DFT results

SCAN gives A7 antimony ((0001) biaxial strain, ε = +1%) (remark: doubtful) a mean density of states in a window of roughly ±0.2 eV centred on EF of 0.107 states/eV per atom.
GW (G₀W₀@PBE) predicts that Ga4Se3S (space group P3m1, no. 156) has a calculated minimum direct band gap of 1.840 eV.
PBEsol gives PbInCo3S2 (space group R-3m, no. 166) ((0001) biaxial strain, ε = -3%) a mean atomic volume of 15 A^3/atom.
PBE gives MgCdSTe (space group R3m, no. 160) (remark: doubtful) a total (electronic + ionic) dielectric constant of 10.
rev-vdW-DF2 predicts that MoW2TaS8 (space group Pmm2, no. 25) (uniaxial strain ε = -3% along [100]) has a mean density of states in a window of roughly ±0.4 eV centred on EF of 0.283 states/eV per atom, a strain energy of 12.04 meV atom⁻¹ and a σ (uniaxial, tension positive) of -7.106 GPa.
AM05 gives wurtzite aluminum antimonide a hole conductivity effective mass (directional harmonic mean) of 0.212 m₀, a G_VRH of 28.54 GPa, an aggregate Young's modulus Y (VRH) of 72.44 GPa, an elastic tensor component C11 of 94.27 GPa and an elastic tensor component C12 of 35.44 GPa. Experiment gives AlSb (F-43m) a shear modulus of 31.9 GPa and a Young's modulus of 83 GPa (polycrystal, 298 K). Experiment gives AlSb (zincblende, F-43m) a hole mass of 0.4 m_e (300 K).
WC gives SnTaSr2O6 (space group P4/mmm, no. 123) (P = 10 GPa) a mean density of states in a window of roughly ±0.2 eV centred on EF of 0.248 states/eV per atom.
PBE predicts that Cd4Se2STe (space group Pmm2, no. 25) (uniaxial strain ε = -3% along [100]) has a calculated energy gap of 0.2 eV.